Sm2O3 (Ia-3) by HSE06 (remark: 4f levels left out) => calculated energy band gap 5.28 eV; vs expt.: band gap 5.0 eV (cubic)
KNdS2 (R-3m) by HSEsol (remark: 4f levels left out) => calculated energy band gap 3.02 eV
BiHgO2Br (C2/c) by DD-r²SCANH with spin-orbit coupling => calculated energy band gap 3.22 eV
Na3GdCl6 (P21/c) by r²SCAN+rVV10 => calculated energy band gap 4.25 eV
TlPt2S3 (P-3m1) by HSE06 => calculated energy band gap 1.58 eV
Na2Cu4S3 (C2/m) by r2SCAN => calculated energy band gap 0.13 eV
Hf5Sn2Se12 (C2/m) by HSE06 => calculated energy band gap 1.23 eV
Ni2O2F (P-1) by r2SCAN => calculated energy band gap 0.52 eV
Hf4Rh7Si6 (Im-3m) by r2SCAN => calculated energy band gap 0.00 eV
K2LiYP2 (Ibam) by HSEsol => calculated energy band gap 1.93 eV
Zr2Nb2Pb2C3 (P-3m1) by r2SCAN => calculated energy band gap 0.00 eV
Mg3TeO6 (R3) by HSE06 => calculated energy band gap 5.09 eV
K2LiAlP2 (Ibam) by HSEsol => calculated energy band gap 2.62 eV
NaPbAsTe3 (Cm) by HSE06 => calculated energy band gap 1.13 eV
RbPaS3 (Pm-3m) by DD-r²SCANH with spin-orbit coupling => calculated energy band gap 2.03 eV
Nd2SbO2 (I4/mmm) by r2SCAN (remark: 4f levels left out) => calculated energy band gap 0.00 eV
CsInSe2 (C2) by PBE => calculated energy band gap 1.31 eV; vs expt.: CsInSe2 (phase not stated): band gap 2.81 eV
perovskite YTiO3 by r²SCAN+U => calculated energy band gap 1.20 eV; vs expt.: band gap 1.0 eV (Mott gap, approximate)
K2Cu9S8 (Pmm2), no spin by r2SCAN => calculated energy band gap 0.00 eV
Hf3Ti3Sb2As (P-62m) by r2SCAN => calculated energy band gap 0.00 eV
ZnMn2O4 (I41/amd) by HSE06 => calculated energy band gap 3.09 eV; vs expt.: band gap 1.7 eV (spinel, p-type)
CsLiMn2As2 (P4mm) by HSE06 => calculated energy band gap 1.38 eV
MnO2 (I41/amd) by r2SCAN => calculated energy band gap 0.78 eV; vs expt.: MnO2 (β): band gap 0.26 eV (thermal gap from intrinsic conduction, intrinsic conductivity vs temperature)
DyI3 (C2/m) by rev-vdW-DF2 (remark: 4f levels left out) => calculated energy band gap 2.52 eV
YbLu2O4 (Fd-3m) by HSE06 => calculated energy band gap 1.82 eV
Cd(OH)2 (Pna21) by HSE06 => calculated energy band gap 3.38 eV; vs expt.: Cd(OH)2 (P-3m1): band gap 4.45 eV (nanostructure, 40 nm, optical absorption)
Ti2Br (R-3m) by HSE06+D3 => calculated energy band gap 0.00 eV
Tl2HgF6 (R-3m) by r2SCAN => calculated energy band gap 1.11 eV
Ca2Y2S5 (Cmcm) by HSE06 => calculated energy band gap 2.53 eV
K2WF7 (C2221) by r²SCAN+U => calculated energy band gap 1.96 eV
KCu2O2 (Cmcm) by HSE06 => calculated energy band gap 2.47 eV
LuSn2NbO6 (R3m) by GW (G0W0 from r²SCAN) => calculated energy band gap 4.05 eV